Simulation summary

compound	symmetry	system	theory	remark	result	measured
wurtzite MgSe	P63mc	(11-20) surface, 4.2 Å film	GGA-PBEsol	-	surface energy 0.43 J/m2	-
TaWCo6	P-6m2, hexagonal	platinum-on-cobalt substitution (PtCo) (site 1 of 2), 8.33% Pt	GGA-PBEsol	-	lattice constant a 5.135 Å; lattice constant c 4.110 Å; mean distance from the doped site to its 12 nearest neighbours 2.568 Å; change in volume per atom 3.381 %	-
AuCuSn2	Imm2, orthorhombic	(010) face, 15.7 Å film	GGA-PBE	-	work function 4.52 eV	-
Fe3Co	Pmma, orthorhombic	-	PET-OMat-S (machine-learned potential)	without LO-TO splitting	highest zone-center phonon 307 cm-1	-
TaTi2Se6	-	phosphorus-on-selenium substitution (PSe) (next to 3 Ti) in a sheet, 5.56% P	r²SCAN	-	height between the outermost atoms 3.138 Å; mean distance from the doped site to its 3 nearest neighbours 2.389 Å; change in area per atom 0.109 %	-
As4S3Se3	-	sheet	GGA-PBE	-	lattice constant a 3.687 Å; lattice constant b 9.546 Å; mean distance to the nearest neighbour 2.420 Å; height between the outermost atoms 5.754 Å; mean distance from S to its nearest neighbour 2.348 Å	-
SrNiO2	Cmcm	(001) surface, 5.6 Å film	r²SCAN+rVV10	-	largest spin moment on one atom 1.525 μB	-
rutile stannic oxide	-	-	DFT-LDA	-	calculated widest gap near the Fermi level 0.562 eV; calculated gap between filled and empty levels 0.562 eV	band gap 3.5 eV (n-type electrode)
m-zirconium dioxide	-	(010) face, 10.4 Å film	rigid-ion Morse (force field)	-	surface energy 3.87 J/m2	ZrO2 (monoclinic, P21/c): mean surface energy 1.9 J/m² (surface enthalpy, derived from experimental data)
Zn2STe	R3m, rhombohedral	indium-on-zinc substitution (InZn) (next to 3 S and 1 Te), 1 in 14	GGA-PBEsol	doubtful	net spin moment of the cell 0.926 μB	-
WMoS2Te2	P3m1, trigonal	neutral lithium interstitial (Li_i), 24-atom cell, from the pure elements	PET-OMat-S (machine-learned potential)	doubtful: it includes the strain energy of another functional's geometry	formation energy -1.31 eV	-
milotaite (PdSbSe)	-	phosphorus-on-selenium substitution (PSe), 1 in 8	GGA-PBEsol	-	substitution energy 0.38 eV	-
calcium magnesium silicide	Pnma, orthorhombic	(010) face, 8.8 Å film	DFT-LDA	-	calculated smallest direct gap 0.335 eV	bulk CaMgSi (Pnma): band gap 0.26 eV (photoemission)
B3 aluminum antimonide	-	-	GGA-PBE	-	highest zone-centre vibration of the computed cell 311.6 cm⁻¹	-
3R-molybdenum disulphide	R3m, rhombohedral	2D sheet, 2 layers	PBE+D3(BJ)	-	mean distance to the nearest neighbour 2.401 Å; height between the outermost atoms 9.159 Å; mean spacing of the layers 6.024 Å	-
Ta5NbN6	P-62m, hexagonal	(10-10) face, 9.0 Å film	PET-OMat-S (machine-learned potential)	-	surface energy 2.81 J/m2	-